Co7(HPO4)4(PO4)2 (P-1): theory against experiment

Volume
- calculated, r²SCAN+U: 10.3 Å³/atom
- measured: 10.27 Å³/atom (diffraction)